DFT results

Calculations on La4GeAsTe2 [No. 10] with r²SCAN yield a variation of reflectance R with polarisation at 633 nm of 3 points and a red-green coordinate a* minus yellow-blue coordinate b* of 1.9.
With linear response in r2SCAN, we obtain for Al8Ag [No. 139] an EPC constant λ of 0.39.
With r²SCAN, we obtain for a (102)-oriented surface of SnGa2MgN4 [No. 121] a specific surface energy of 1.88 J m⁻².
Calculations on AlLiSi [No. 216] with time-dependent LDA yield a position of the main maximum of −Im(1/ε) in TD-DFT of 14.7 eV.
Calculations on a (001)-oriented surface of Ta3NaO8 [No. 14] with r²SCAN yield a VBM depth below vacuum of 8.17 eV.
With HSE06, on the structure from r2SCAN+U, we obtain for Na4Cu3FeO8 [R-3m] a high-frequency dielectric constant ε∞ of 6.50.
Calculations on Zn6Mo [No. 12] with r²SCAN yield a shear modulus of elasticity of 46 GPa and a Young's modulus of 121 GPa.
Calculations on cubic rubidium hexafluorogermanate [No. 225] with HSE yield a volume per atom of 18.1 A^3/atom. When Rb2GeF6 (P63mc) is measured, the volume is 16.35 Å³/atom (diffraction).
With r²SCAN, we obtain for the (101) surface of Zr5Si3 [I4/mcm] a specific surface energy of 1.83 J m⁻².
With r²SCAN, we obtain for SnPd3Mg [No. 63] a volume per atom of 16.3 A^3/atom.
Calculations on BaSi6N8 [No. 44] with Boltzmann equation in r2SCAN yield a Wigner coherence term as a fraction of the total lattice thermal conductivity at 300 K (r2SCAN, Boltzmann transport) of 1.38 %, a mean relative phonon linewidth at 300 K (r2SCAN) of 0.5 % and a directionally averaged lattice thermal conductivity κL at 300 K from the r2SCAN phonon BTE of 22.22 W m⁻¹ K⁻¹.
Calculations on Al5Sc3O12 [No. 230] with r2SCAN, quasi-harmonic to first order yield an average linear CTE at 300 K (r2SCAN) of 8.3 ppm/°C, a linear thermal expansivity α averaged from 300 K to 1000 K using the r2SCAN meta-GGA of 10.0 ppm/°C, a r2SCAN Grüneisen parameter γ at 300 K of 1.66 and a r2SCAN thermal pressure coefficient at 300 K of 4.71 MPa/K.
Calculations on Hf2ZrSi2 [P4/mbm] with r²SCAN yield a net magnetic moment μ of 0.00 μB/atom.
Calculations on Li2SnSe3 [Cmc21] with r2SCAN+rVV10 yield a heat of formation of -0.93 eV per atom.
Calculations on NbBa3O6 [No. 1] with r2SCAN+rVV10 (remark: without LO-TO splitting) yield a highest Γ-point phonon frequency of 733 cm⁻¹.
Calculations on GaVTiN [No. 186] with r²SCAN yield a net magnetic moment μ of 0.00 μB/atom.